Formula	Space group	System	Theory	Average volume per atom [Å3/atom]	measured
Na4FeO3	Cc	+2% [001] uniaxial strain	r2SCAN	14.8	unstrained Na4FeO3 (Cc): volume = 14.99 Å³/atom (diffraction)
TiTaCo2Si2	P21/m	-	PBE	13.2	-